Co<sub>3</sub>IrGeSi<sub>3</sub> (#146), neutral antisite Si on the Ir sublattice (Si<sub>Ir</sub>), 32-atom supercell, elemental reference states; PET-MAD-S 1.6 (machine-learned potential); formation energy: 3.44 eV
NiIrSi<sub>2</sub> (#31), (100) surface, 5.2 Å thick; r²SCAN; calculated band gap: 0.00 eV
NH4CdCl3-type rubidium triiodoplumbate, (010) surface, 4.7 Å thick; GGA-PBEsol; calculated band gap: 3.06 eV
Si2CN4 (Aea2), (100) surface, 11.0 Å film; GGA-PBEsol; mean distance to the nearest neighbour: 1.486 Å; distance between the film's outermost nuclei: 9.533 Å; shortest distance between two atoms: 1.199 Å
Zn2SSe (P-4m2), neutral Zn vacancy, 32-atom cell; GGA-PBEsol; mean outward shift of the defect site's first shell of neighbours: -0.122 Å; largest shift of a host atom: 0.207 Å
stannous sulfide (#62); GGA-PBEsol; volume: 23.4 Å³ per atom; vs experiment: volume 24.54 Å³/atom (diffraction)
AlIn2GaAs2Sb2 (Pmm2); GGA-PBE; calculated band gap: 0.00 eV
θ-aluminum(III) oxide, (100) surface, 11.6 Å thick; MS2 (remark: doubtful: it includes the strain energy of another functional's geometry); surface energy: 0.77 J/m²; vs experiment: Al2O3 (phase not stated): mean surface energy 0.905 J/m² (polycrystal)
GeSb<sub>2</sub>Se<sub>4</sub>, As replacing Se (As<sub>Se</sub>) (next to 3 Ge) in a sheet, 1 of 16 replaced; PET-OMat-S (machine-learned potential); substitution energy: 1.10 eV
GeAsSe, neutral antisite Ge on the As sublattice (Ge<sub>As</sub>) in a sheet, 24-atom supercell, elemental reference states; GGA-PBE; formation energy: 0.98 eV
ordered PbZr<sub>0.5</sub>Ti<sub>0.5</sub>O<sub>3</sub> (#25), P replacing O (P<sub>O</sub>) (next to 2 Zr), with 8.33% phosphorus; PBEsol+U (remark: doubtful); net spin moment of the cell: 0.958 μB
Al<sub>2</sub>NiRh (#123), (110) surface, 6.3 Å thick; GGA-PBE; surface energy: 1.62 J/m²
ordered W<sub>0.25</sub>Mo<sub>0.75</sub>N (#8), Zr replacing W (Zr<sub>W</sub>) (site 1 of 2), 1 of 4 replaced; r²SCAN; density of states within about 0.4 eV of the Fermi level: 0.381 states/eV per atom
WTaS<sub>3</sub>Te (#156); rev-vdW-DF2; formation energy: -0.82 eV per atom
Nb3TiO8 (Cmmm), (010) surface, 3.5 Å film; MACE-MPA-0 (machine-learned potential); surface energy: 1.16 J/m²
NaLiGa2Te4 (I-4); HSE06@PBE; calculated smallest direct gap: 2.376 eV
TiCrC2 (R-3m), neutral Ti-on-Cr antisite, 28-atom cell; r²SCAN; density of states within about 0.4 eV of the Fermi level: 0.481 states/eV per atom
2H-WS2 (P63/mmc), sheet, 2 layers; DFT-LDA; calculated band gap: 1.38 eV; vs experiment: WS2 (monolayer, P63/mmc): optical gap 2.0 eV (monolayer, film, photoluminescence)
SeS (P4/mmm), (001) surface, 16.5 Å film; WC; density of states within about 0.2 eV of the Fermi level: 0.453 states/eV per atom
wurtzite SiGe (P63mc), (10-10) surface, 13.6 Å film, hydrogen-capped; GGA-PBE; ionization energy: 4.34 eV
CsCl-type TiRu, (110) surface, 10.8 Å thick; GGA-PBEsol; mean distance to the nearest neighbour: 2.586 Å; distance between the film's outermost nuclei: 8.655 Å; shortest distance between two atoms: 2.509 Å
2H-molybdenum(IV) telluride, two-dimensional crystal, 3L; PBE0@PBE; calculated band gap: 1.88 eV; vs experiment: MoTe2 (P63/mmc): optical gap 1.1 eV (nanostructure, 1 layer, absorption spectrum)
o-zirconium ruthenium phosphide, (001) surface, 3.6 Å thick; r2SCAN+rVV10; surface energy: 2.43 J/m²
ZrO2, (010) film, about 10 Å thick; GGA-PBE; lattice constant a: 5.128 Å; lattice constant b: 5.324 Å; mean distance to the nearest neighbour: 2.070 Å; height between the outermost atoms: 9.404 Å